Computed values

1. nickel: r²SCAN total magnetic moment per atom 0.7 μB per atom [experiment: saturation moment per atom = 0.606 μB (extrapolated to 0 K)]
2. 1T-CrTe2 (space group P-3m1), sheet, 4 layers: LDA total magnetic moment per atom 0.8 μB per atom
3. Sm2O2Te (space group I4/mmm), (101) surface, 7.5 Å film: GGA-PBEsol total magnetic moment per atom 2.0 μB per atom
4. chromium trichloride, freestanding sheet: GGA-PBE total magnetic moment per atom 0.8 μB per atom
5. LiCoF<sub>4</sub> (space group P2<sub>1</sub>/c), (010)-oriented surface, 7.2 Å film: HSE06 (remark: not the ground state) total magnetic moment per atom 0.6 μB per atom
6. europium monosulfide (space group Fm-3m), (001)-oriented surface, 5.7 Å film: GGA-PBE total magnetic moment per atom 3.5 μB per atom
7. Ni2Au (space group C2/m): LDA total magnetic moment per atom 0.4 μB per atom
8. inverse Heusler Fe<sub>2</sub>NiSi: GGA-PBEsol total magnetic moment per atom 1.1 μB per atom [experiment: saturation moment per atom = 1.025 μB (inverse Heusler, Hg2CuTi type, SQUID magnetometry)]